First-principles data

HfZrTi2O8 [I-4], neutral Hf-on-Ti antisite (site 2 of 2), 24-atom cell / PBE / computed max. energy gap near E<sub>F</sub>: 3.163 eV / computed energy gap between occupied and unoccupied states: 3.163 eV
monoclinic CoNiGeSi [P2<sub>1</sub>] / PBE / D(E) averaged from about 0.2 eV below to about 0.2 eV above E<sub>F</sub>: 0.473 states/eV per atom
hexagonal NbSSe [P-6m2], Ta-on-Nb substitution (next to 6 S), 1 in 8 / PBE+D3(BJ) (remark: doubtful) / D(E) averaged from about 0.4 eV below to about 0.4 eV above E<sub>F</sub>: 0.684 states/eV per atom
NaSbTe2 [R-3m], (11-20) surface, 4.4 Å film / PBE0@PBE / E<sub>vac</sub> − E<sub>CBM</sub>: 2.51 eV
tetragonal Ti<sub>2</sub>VC<sub>2</sub>N(110) slab [I4mm], 6.3 Å film / revPBE / D(E) averaged from about 0.2 eV below to about 0.2 eV above E<sub>F</sub>: 0.337 states/eV per atom
tetragonal TaNbSe<sub>8</sub>(110) slab [P422], 16.7 Å film / LDA / density of states at the Fermi level: 0.303 states/eV per atom
MnFe2CoNi2 [P2/m] / PET-OMat-S (machine-learned potential) / mean atomic volume: 11.7 A^3/atom
tetragonal CaNi<sub>2</sub>As<sub>2</sub> [I4/mmm] / PW91 / computed E<sub>gap</sub>: 0.00 eV [experiment: band gap 0 eV (a metal, no gap)]